DFT results

WMoS4 (space group P-6m2), +1.2% biaxial strain in the (0001) plane by HSE06@PBE → calculated band gap E_g 1.27 eV; vs measured: unstrained WMoS4 (alloy, P63/mmc): band gap 1.4 eV (photoluminescence at ambient conditions)
1T-titanium(IV) telluride, biaxial ε_∥ = +3%, (0001) plane by PBE+D3(BJ) → N(E) within ~0.2 eV of E_F 0.478 states/eV per atom, average Fermi velocity 3.958 10⁵ m/s, energy relative to the unstrained structure 13.35 meV per atom, mean in-plane normal stress in the tension-positive convention 2.672 GPa
Ta₃W₂C₅ (space group R3̄m), 2 GPa by MACE-MPA-0 (machine-learned potential) → V/N 10.8 Å3/atom
ordered CdS₀.₅Te₀.₅ (space group R3̄m) by DFT-PBEsol → N(E) within ~0.2 eV of E_F 0.272 states/eV per atom, average Fermi velocity 4.880 10⁵ m/s
zinc blende aluminum monophosphide (space group F4̄3m) by DFT (LDA) → V/N 20.2 Å3/atom
cubic potassium hexabromotellurate(IV) (space group Fm3̄m) by DFT-r2SCAN → V/N 34.6 Å3/atom; vs measured: volume 34.47 Å³/atom (diffraction)
NaLiMn₂F₇ (space group Imm2) by PBE+U → calculated k-mesh bandgap (can be wider than the actual bandgap, values under 0.1 eV given as 0) 0.34 eV
ScInSiS (space group P3m1) by RPBE (remark: doubtful) → N(E) within ~0.2 eV of E_F 0.154 states/eV per atom
PtCoO₂ delafossite, uniaxial strain ε = +2% along [0001] by DFT-PBEsol → V/N 10.2 Å3/atom
In (indium metal) (space group Pm3̄m) by DFT-PBEsol → N(E) within ~0.2 eV of E_F 0.531 states/eV per atom, average Fermi velocity 13.70 10⁵ m/s
Nb₂TiWO₈ (space group Cm), 3 GPa by PET-OMat-S (machine-learned potential) → V/N 13.5 Å3/atom
MnFeCoNi (space group P2/m), biaxial ε_∥ = -0.75%, (001) plane by DFT-PBE → V/N 10.9 Å3/atom